DFT results

the study of adsorption in BEEF-vdW (on RPBE's structures) predicts that the monoclinic Ta3V7Si6(010) surface (#8) (slab: large) has a standard deviation σ_BEEF of the binding energy of adsorbed CO of 0.15 eV. r2SCAN+rVV10 gives a neutral S vacancy in LaIn3S6 (P21/m) a change in total cell magnetization due to one vacancy of 0.00 μB. r²SCAN gives Nb3W(PO4)6 (R3) a maximum on-site magnetic moment of 1.04 μB, a saturation magnetisation μ_0M_s of 0.07 T and an energy advantage of parallel spin alignment over the best alternative arrangement of 23 meV per magnetic atom. r2SCAN+rVV10 predicts that the monoclinic Ag2SnTe3(112) surface (#9) (remark: perhaps lowered by a distortion) has a γ_surf of 0.4 J/m^2. a hybrid's calculation of manganese's light (HSE06 ΔSCF on r2SCAN+U's structure, scaled to measurement) gives tetragonal Mg2HgCdS4 (#121) an emission energy E_em of Mn²⁺ of 2.119 eV. r2SCAN+rVV10 predicts that the tetragonal Th2Ge(103) surface (#140) has a γ_surf of 1.6 J/m^2. Measurements on HfAl2 (P63/mmc) find a density of 7.532 g/cm³ (X-ray). r²SCAN predicts that C14 HfAl2 (P63/mmc) has a calculated density of 7.56 g/cm^3, an E_hull (compound itself excluded from the hull) of -52 meV atom⁻¹, a cohesive energy (E_coh) of 5.06 eV/atom and a DOS(E_F) of 0.28 per eV per atom. r2SCAN+rVV10 predicts that tetragonal V2Ru (#139) has a bulk elastic modulus of 259 GPa. derived from HSE06, and from the study of doping limits (r2SCAN, against HSE06's band edges) predicts that tetragonal CuCd2GaTe4 (#121) has a width of the Fermi-level window between the doping limits of 0.73 eV. r²SCAN gives orthorhombic Fe2CoGe (#59) a calculated density of 8.34 g/cm^3, an E_hull (compound itself excluded from the hull) of 109 meV atom⁻¹, a cohesive energy (E_coh) of 4.52 eV/atom and a DOS(E_F) of 0.53 per eV per atom. the study of adsorption in HSE06+D4 (starting from r2SCAN's structures) gives the orthorhombic SrInAlTe4(010) surface (#23) (slab: large) a HSE06-D4 E_ad of H of 1.21 eV. derived from HSE06, and from the study of self-trapping (r2SCAN, with the carrier's self-interaction removed), with any spin-orbit correction gives rhombohedral Al3O3N (#166) a calculated energy gap, corrected for any spin-orbit coupling, minus the depth of the self-trapped hole (STH) state measured from the VBM of 3.75 eV.